DFT results

Compound; Symmetry; System; Theory; Remark; Result; observed
ZnHgTe2; R3m; (11-20) surface, 11.3 Å film; r²SCAN+rVV10; doubtful: it includes the strain energy of another functional's geometry; surface energy 0.3 J/m2; -
Sb2Te3; R-3m, no. 166; freestanding sheet, 3L; PBEsol+D3(BJ); -; ionization energy 4.6 eV; -
MoSSe; P6_3mc, no. 186; -; LDA (VWN); -; calculated smallest direct gap 1.593 eV; -
hexagonal close-packed Ge(0001); -; slab thickness = 10.0 Å; LDA; -; work function 4.5 eV; Ge (diamond, Fd-3m): work function 5 eV
CoB; Pnma, no. 62; -; LDA; -; energy of formation -0.5 eV/atom; -
W3MoSe5Te3; P3m1; neutral Te-on-W antisite (site 2 of 3), 36-atom cell, from the pure elements; rev-vdW-DF2; -; defect formation energy 3.2 eV; -
ordered Ti0.5Zr0.5O2(1 0 0); P-42_1m, no. 113; slab thickness = 9.5 Å; PET-OMat-S (machine-learned potential); -; surface energy 0.8 J/m2; -
Hf2VC3; C2/m, no. 12; -; PBE; -; "lattice constant a 13.88 Å; lattice constant b 3.191 Å; lattice constant c 6.377 Å; density 10.72 g/cm³; mean distance to the nearest neighbour 2.197 Å; β of the conventional cell 103.3 °"; -
LiNbO2; P6_3/mmc, no. 194; Zr_Nb defect, +1% biaxial strain in the (0001) plane, 1/8 doping; r2SCAN; doubtful; "net spin moment of the cell 0.310 μB; largest spin moment on one atom 0.063 μB"; -
Ta; -; (001)-oriented slab, slab thickness of about 10 Å; PBE; -; work function 3.8 eV; -
SnPtS4; C2/m, no. 12; -; rev-vdW-DF2; -; calculated smallest direct gap 1.241 eV; -
AuScO2; P6_3/mmc, no. 194; -; PBEsol; -; "lattice constant a 3.213 Å; lattice constant c 12.13 Å; density 8.391 g/cm³; mean distance to the nearest neighbour 2.053 Å; shortest distance between two atoms 2.036 Å"; -
TaWSe4; C2/m; sheet, 3 layers; r²SCAN+rVV10; -; density of states within about 0.2 eV of the Fermi level 0.492 states/eV per atom; -
ThRu2B2; Fddd; (001) surface, 5.0 Å film; r2SCAN; -; work function 3.1 eV; -
IrPt3Ge2Si2; Pm, no. 6; As_Ge defect (next to 2 Ge, 1 Ir and 5 Pt), dopant: As, 25%; revPBE; -; density of states within about 0.4 eV of the Fermi level 0.303 states/eV per atom; -
TaVNbWO8; Imm2; (100) surface, 10.0 Å film; PBE; -; density of states within about 0.2 eV of the Fermi level 0.471 states/eV per atom; -
InGaZnO4(11-20); R3m, no. 160; slab thickness = 8.3 Å; PBEsol; -; "mean distance to the nearest neighbour 1.946 Å; distance between the film's outermost nuclei 6.841 Å; shortest distance between two atoms 1.850 Å"; -
NiPd; R-3m, no. 166; -; PW91; -; net moment 0.5 μB/atom; -
CaBi2; Cmcm, no. 63; -; PBEsol; -; "lattice constant a 4.722 Å; lattice constant b 16.84 Å; lattice constant c 4.507 Å; density 8.489 g/cm³; mean distance to the nearest neighbour 3.252 Å; shortest distance between two atoms 3.176 Å"; a = 4.696, b = 17.081, c = 4.611 Å (orthorhombic ZrSi2 type, 300 K, powder XRD, on the paper's own axes)
Au; -; -; revPBE; -; volume 19 Å³/atom; volume 16.96 Å³/atom (diffraction)
Tl4InNbS6; Cm; -; MS2; doubtful: it includes the strain energy of another functional's geometry; energy of formation -0.5 eV/atom; -
HfNi2Si2(1 0 0); I4/mmm, no. 139; slab thickness = 7.4 Å; PBEsol; -; density of states within about 0.2 eV of the Fermi level 0.824 states/eV per atom; -
ordered NiGe0.5Si0.5(0 1 0); P2_1/m, no. 11; slab thickness = 6.7 Å; LDA; -; density of states within about 0.2 eV of the Fermi level 0.425 states/eV per atom; -
Mg5In; P-62m, no. 189; V_Mg⁰ defect (next to 3 In and 9 Mg), 36-atom host supercell; r2SCAN; -; density of states within about 0.4 eV of the Fermi level 0.346 states/eV per atom; -